{"compound": "trigonal AuPtSb₂", "space_group": "P-3m1", "system": "in the PtAuBi₂ lattice", "method": "DFT-r2SCAN", "DOS near E_F (about ±0.2 eV) [states/eV per atom]": 0.451, "mean Fermi speed [10⁵ m/s]": 6.285}
{"compound": "cubic TiLaO₃", "system": "P = 16 GPa", "measured": "TiLaO3 (Pm-3m) at ambient pressure: volume 12.05 Å³/atom (diffraction)", "method": "mBEEF", "mean atomic volume [Å3/atom]": 11}
{"compound": "monoclinic Nb₂CaS₆", "space_group": "C2/m", "method": "DFT-PBEsol", "remark": "without LO-TO splitting", "top zone-centre optical mode [cm⁻¹]": 438}
{"compound": "tetragonal Au₄Si", "space_group": "I-42m", "method": "r2SCAN+rVV10", "theoretical band gap E_g [eV]": 0.0}
{"compound": "Mg4RuAg3", "space_group": "P4/mmm", "method": "DFT-r2SCAN", "length of lattice vector a [Å]": 3.227, "c [Å]": 13.17, "density ρ [g/cm³]": 6.318, "mean NN distance [Å]": 2.791}
{"compound": "monoclinic benzene (C₆H₆)", "system": "biaxially strained by +3% in the (001) plane, cell otherwise fixed", "method": "mTASK", "theoretical band gap E_g [eV]": 5.9}
{"compound": "trigonal TiZrSe₂Te₂", "space_group": "P3m1", "system": "P = 3 GPa", "method": "r2SCAN+D3(BJ)", "(V − V_0)/V_0 [%]": -7.779}
{"compound": "Cr4Ga", "space_group": "I4/m", "method": "DFT-PBEsol", "minimum optical phonon frequency ω_min at the Γ point (imaginary modes negative) [cm⁻¹]": 211.6}